Simulation summary

| Compound | Symmetry | System | Method | Remark | Volume [Å³ per atom] | observed |
|---|---|---|---|---|---|---|
| Fe5 Ni2 | No. 12 | under biaxial strain of -2.4% in the (001) plane | DFT (PBE) | - | 11.1 | - |
| pyrochlore AgTaO3 | Fd-3m | -1.2% biaxial strain in the (110) plane | DFT (r2SCAN) | - | 13.9 | unstrained AgTaO3 (R3c): volume = 12.10 Å³/atom (diffraction) |
| full-Heusler Co2FeGa | - | - | DFT (PBEsol) | - | 11.2 | volume = 11.80 Å³/atom (diffraction) |
| Ir1 Lu2 Ni1 | No. 225 | - | PET-OMat-S (machine-learned potential) | - | 18.4 | - |
| LiCaPb | P-6m2 | - | PET-OMat-S (machine-learned potential) | - | 26.3 | volume = 25.73 Å³/atom (293 K, diffraction) |
| SnGeO4 | Cmmm | - | MACE-MPA-0 (machine-learned potential) | - | 11.1 | - |
| Al3 Ga4 P7 | No. 160 | under biaxial strain of +1% in the (0001) plane | DFT (PBE) | - | 21.2 | - |
| Mo2 N3 Nb1 | No. 194 | - | DFT (PBEsol) | - | 10.0 | - |
| Cd2Ga2O5 | P-3m1 | at 4 GPa | DFT (LDA) | - | 10.8 | - |
| Al1 As1 Bi1 Ga1 | No. 24 | - | MS2 | - | 26.8 | - |
| Ge3 N4 | No. 159 | under uniaxial strain of -1.5% in the [1-100] direction | PET-OMAD-S (machine-learned potential) | - | 12.4 | - |
| wurtzite InAs | - | under biaxial strain of -1.5% in the (0001) plane | DFT (LDA) | - | 26.9 | unstrained InAs (F-43m): volume = 27.79 Å³/atom (diffraction) |
| Al2 N4 Sc1 Y1 | No. 111 | - | PET-OMAD-S+D3(BJ) (machine-learned potential) | - | 12.8 | - |
| Cd1 Se3 Zn2 | No. 156 | under uniaxial strain of +1.5% in the [11-20] direction | DFT (PBE) | - | 25.7 | - |
| gamma-GeTe | - | - | r2SCAN+rVV10 | - | 27.0 | GeTe (Fm-3m): volume = 27.27 Å³/atom (diffraction) |
| Al1 H4 Tl1 | No. 140 | under biaxial strain of +3% in the (001) plane | CHGNet 0.3.0 (machine-learned potential) | - | 12.2 | - |
| Cd2 Se1 Te1 | No. 166 | - | DFT (PBEsol) | doubtful | 24.5 | - |
| Ge1 N8 Si2 Sn3 | No. 6 | under uniaxial strain of +2% in the [001] direction | SevenNet-0 (machine-learned potential) | - | 14.0 | - |
| Pb3 S1 Sn3 Te5 | No. 47 | - | PET-OMAD-S (machine-learned potential) | - | 31.1 | - |
| Mg3ZnO4 | Pm-3m | - | PBE+D3(BJ) | - | 9.5 | - |
| Hf1 Nb2 O8 Zr1 | No. 6 | under uniaxial strain of -0.75% in the [001] direction | DFT (PBEsol) | - | 10.9 | - |
| Mo1 S2 Se6 W3 | No. 156 | - | GFN1-xTB (tight binding) | - | 18.5 | - |
| Al | No. 225 | - | EAM (force field) | - | 16.6 | volume = 16.41 Å³/atom (diffraction) |
| rock-salt SnSe | No. 225 | under uniaxial strain of +1.5% in the [001] direction | DFT (LDA) | - | 26.6 | unstrained SnSe (Fm-3m): volume = 27.27 Å³/atom (diffraction) |
| rock-salt GeC | - | - | GFN1-xTB (tight binding) | - | 10.6 | - |
| Ag | No. 225 | - | rSCAN | - | 17.2 | volume = 16.87 Å³/atom (diffraction) |
| SrPbTi2O6 | P4mm | - | DFT (PBEsol) | - | 12.1 | - |
| Ag2 In1 Mg1 | No. 225 | - | DFT (r2SCAN) | - | 18.7 | - |
| O6 Pb2 Ti1 Zr1 | No. 107 | under biaxial strain of -1.5% in the (001) plane | PET-OMat-S (machine-learned potential) | - | 14.5 | - |
| HgGaSeTe | P4/mmm | - | PET-OMAD-S (machine-learned potential) | - | 23.9 | - |
| I3 Rb1 Sn1 | No. 221 | - | DFT (PBEsol) | - | 46.5 | I3 Rb1 Sn1 (Pnma): volume = 41.84 Å³/atom (diffraction) |
| Co6 Ta1 Ti1 | No. 123 | - | SevenNet-l3i5 (machine-learned potential) | - | 11.9 | - |